r²SCAN+U, with Nd³⁺ and U = 5 eV gives NdInO<sub>3</sub> in P6<sub>3</sub>cm, hexagonal (U: 5, valence: 3) a highest filled 4f level in r2SCAN+U of -1.6 eV and a r2SCAN+U energy of the lowest unoccupied 4f state of 5.3 eV.

G0W0@r²SCAN predicts that Sn<sub>5</sub>Sb<sub>6</sub> in R-3m, rhombohedral (start: r²SCAN) has an excited-electron lifetime at 2 eV from one-shot GW of 12.9 fs, a G₀W₀ IMFP for 2 eV electrons of 15.7 nm, an inelastic lifetime τ of 2 eV holes in the G0W0 approximation of 7.4 fs, a G0W0 hole inelastic mean free path at 2 eV of 6.0 nm and a G₀W₀ IMFP for 5 eV electrons of 2.6 nm.

Measurements on TaIr (Pmma) find a volume of 15.47 Å³/atom (diffraction). DFT-r2SCAN gives TaIr in Pmma, orthorhombic a cell volume per atom of 15.8 Å3/atom.

HSE06+D3 gives GaSbCl6 in P21/c a theoretical energy gap of 4.83 eV.

DFT-PBEsol predicts that Ag3Hg2In in P2/c has a cell volume per atom of 18.9 Å3/atom.

linear response in r²SCAN gives B₄Be₂Ti₄Zn in Cmmm an EPC constant λ calculated with r2SCAN of 0.25.

DFT-HSE06 predicts that PdPt<sub>3</sub>S<sub>4</sub> in P4<sub>2</sub>/m, tetragonal has a theoretical minimum direct band gap of 1.35 eV, a mass per unit volume of 10.01 g/cm3 and an E<sub>compound</sub> − E<sub>competing</sub> phases of 39 meV atom⁻¹.

Measurements on CsPbCl3 (Pnma) find a density of 4.24 g/cm³ (orthorhombic, 298 K). r²SCAN+rVV10 predicts that orthorhombic CsPbCl3 in Pnma has a mass per unit volume of 4.29 g/cm3, an E<sub>compound</sub> − E<sub>competing</sub> phases of 10 meV atom⁻¹ and a cohesive energy (E<sub>coh</sub>) of 3.39 eV/atom.

DFT-r2SCAN predicts that the (001) y-Y<sub>2</sub>Si<sub>2</sub>O<sub>7</sub> surface has an E<sub>surf</sub> of 1.08 J m⁻².

DFT-r2SCAN predicts that ZnAlAsS in R3m, rhombohedral has a maximum directional lattice thermal conductivity at room temperature from the Boltzmann transport equation with r2SCAN of 17.56 W/m-K.

DFT-PBEsol predicts that LiCaSc8B8O3N3 in P3m1 has a theoretical energy gap of 0.00 eV.

DFT-r2SCAN gives the (211) ScNi<sub>2</sub>B<sub>2</sub>C surface in P4/mmm, tetragonal (nonmagnetic calculation) an E<sub>surf</sub> of 2.11 J m⁻².

DFT-r2SCAN predicts that LiGaAl<sub>2</sub>SnAs<sub>4</sub> in P3m1, trigonal has a cell volume per atom of 23.5 Å3/atom.

anisotropic Eliashberg theory in r²SCAN gives Ti<sub>3</sub>MoC<sub>4</sub> in Cmmm, orthorhombic (spin-orbit: if heavy) an anisotropic Eliashberg T<sub>c</sub> (r2SCAN, with any spin-orbit correction) of 11.1 K.

r²SCAN+rVV10 predicts that HgCd<sub>2</sub>PoTe<sub>2</sub> in P3m1, trigonal has an E<sub>f</sub> of -0.32 eV/atom.

DFT-r2SCAN gives Sr4TiNb3O12 in Im-3m a net spin moment of 0.00 μB/atom.